Au1 Cu4 (No. 71) by DFT (r2SCAN) → unscreened plasma energy of free electrons 7.97 eV, least unscreened plasma energy over polarisations 7.52 eV, plasmonic quality −ε1/ε2 at 633 nm 1.1, sunlight absorbed by an opaque piece 21 %, daylight through a 10 nm film 38 %, width of hyperbolic range 0.00 eV
Ni2 Pt8 Zn1 (No. 12) by DFT (r2SCAN) → resistivity times mean free path along worst axis 19.6 ×10⁻¹⁶ Ω m², spin polarisation of current 15 %
Cu3MnSe2S2 (Cmm2) by DFT (r2SCAN) → electrons per atom (filled shells, S 3p) 4.7, band centre from the valence band top (filled shells, S 3p) -4.14 eV
Co5 Hf1 Y4 (No. 123) by DFT (r2SCAN) → largest spin moment within a sphere 1.42 μB
K3 O8 Ta1 (No. 121) by r2SCAN + spin-orbit coupling → valence spin splitting 0.00 meV, conduction spin splitting 0.00 meV
LiAgYCl5 (C2/c) by r2SCAN+rVV10 shifted to the HSE06 gap → refractive index at 589 nm (at 23° from c) 1.77, refractive index at 589 nm (along b) 1.80, refractive index at 589 nm (at 43° from a) 1.82
Hf1 O6 Ru1 Sr2 (No. 225) by hybrid DFT (HSE06) → calculated band gap 0.87 eV
Cu1 Sr1 Te3 Y1 (No. 11) by r2SCAN + spin-orbit coupling → valence spin splitting 0.00 meV, valence spin splitting coefficient α 0.00 eV Å, conduction spin splitting 0.00 meV, conduction spin splitting coefficient α 0.00 eV Å
Ba3 In3 Zn2 (No. 63) by DFT (r2SCAN) → mean Bader basin volume (Ba) 31.2 Å³, mean Bader basin volume (Zn) 25.9 Å³, mean Bader basin volume (In) 37.2 Å³
Ba2 Ir7 O18 (No. 2), 193Ir Mössbauer resonance by DFT (r2SCAN) → mean isomer shift against Ir metal -0.48 mm/s
Br6 Ca1 Na1 U1 (No. 163) by r2SCAN+U → nearest neighbours (Ca–Br) 2.90 Å, nearest neighbours (U–Br) 2.93 Å, nearest neighbours (Na–Br) 3.04 Å
Ca2 O7 Sr1 Ti2 (No. 139) by DFT (r2SCAN) → hole mass (in the ab plane) 2.1 m_e, hole mass (along c) 1.0 m_e
tetragonal YOF by DFT (r2SCAN) → formation energy -4.10 eV/atom; vs observed: YOF (R-3m): formation enthalpy -1235 kJ/mol (powder, 298 K, oxide melt drop solution calorimetry)
Ca2 In1 Pt1 (No. 123) by DFT (r2SCAN) → elastic constant (C11) 80.5 GPa, elastic constant (C12) 34.2 GPa, elastic constant (C13) 46.3 GPa, elastic constant (C33) 47.1 GPa, elastic constant (C44) 35.6 GPa, elastic constant (C66) 35.0 GPa
As1 Au1 Na2 (No. 63) by DFT (r2SCAN) → mean electron effective mass 0.19 m_e
Ag2 Fe1 In1 O4 (No. 164) by r2SCAN+U → gap slope with pressure 8.7 meV/GPa, calculated gap slope with log volume -1.14 eV, calculated least direct gap slope with log volume -1.22 eV, log moment slope with log volume 0.07, hydrostatic bulk modulus 131 GPa
Ti2CoSi2 (C2/m) by DFT (r2SCAN) → nearest neighbours (Co–Si) 2.19 Å, nearest neighbours (Ti–Si) 2.56 Å
K3 Mo1 N3 (No. 63) by r2SCAN shifted to the HSE06 gap → refractive index at long wavelengths 2.22, electronic permittivity 4.92, refractive index at 589 nm 2.57, birefringence at long wavelengths 0.134, birefringence at 589 nm 0.640, onset of direct absorption at 1 per μm 2.20 eV
Ag1 Co4 Hf1 (No. 216) by DFT (r2SCAN) → permittivity at 633 nm (ε1) -7.4, permittivity at 633 nm (ε2) 20
Ge4 Ir3 Mn1 Sr2 (No. 115) by DFT (r2SCAN) → electrons per atom (filled shells, Mn 3d) 5.6, band centre from the Fermi level (filled shells, Mn 3d) -3.05 eV, electrons per atom (filled shells, Ir 5d) 8.2, band centre from the Fermi level (filled shells, Ir 5d) -2.83 eV, electrons per atom (filled shells, Ge 4s) 1.5, band centre from the Fermi level (filled shells, Ge 4s) -9.14 eV
Au1 Na1 O1 (No. 139) by DFT (r2SCAN) → quadrupole coupling size (O) 6.90 MHz, highest NQR line (O) 2.04 MHz
Ca1 O4 V2 (No. 14) by r2SCAN+U → largest spin moment within a sphere 1.50 μB, best other order less best altermagnet -33 meV per magnetic atom; vs observed: ordered moment 0.97 μB (monoclinic distorted CaFe2O4-type, single crystal, for V, 6 K, single-crystal neutron diffraction)
Bi2PdZrO6 (C2) by r2SCAN + spin-orbit coupling → valence spin splitting 5 meV, valence spin splitting coefficient α 0.08 eV Å, conduction spin splitting 64 meV
Ag3 Ga1 In8 (No. 221) by DFT (r2SCAN) → mean Bader charge (Ag) -0.57 e, mean Bader charge (In) 0.26 e, mean Bader charge (Ga) -0.38 e
Cu1 Fe2 Pt3 (No. 123) by DFT (r2SCAN) → formation energy -0.30 eV/atom
Ni2 S1 Se1 (No. 35) by DFT (r2SCAN) → absorption of a small sphere in water (400 to 700 nm) 41 μm²/μm³, absorption of a small sphere in water (700 to 1350 nm) 7.6 μm²/μm³
Ag2 Si2 Sm1 (No. 139) by DFT (r2SCAN) → colour CIELAB (L*) 73, colour CIELAB (a*) 3, colour CIELAB (b*) 0.00, colour CIELAB (C*) 3
Se1 Ti2 (No. 12) by DFT (r2SCAN) → plasma frequency 1.20 eV, rms Fermi velocity 1.34 ×10⁵ m/s, resistivity times mean free path 49.7 ×10⁻¹⁶ Ω m², lowest plasma frequency 0.83 eV, highest plasma frequency 1.50 eV, resistivity times mean free path along best axis 34.4 ×10⁻¹⁶ Ω m²
Ga1 La2 Pd6 (No. 164) by DFT (r2SCAN) → resistivity times mean free path along worst axis 29.4 ×10⁻¹⁶ Ω m²
Br6 Cu1 Fr2 Y1 (No. 225) by r2SCAN+rVV10 → distance to the next valence band 0.00 eV
Ag1 Cu1 In2 S4 (No. 82) by DFT (r2SCAN) → hole mass (in the ab plane) 1.2 m_e, hole mass (along c) 0.86 m_e
C32H24Br4N8O10Zn (No. 2) by r2SCAN+rVV10 → energy above hull 301 meV/atom, cohesive energy 5.02 eV/atom, density 2.13 g/cm³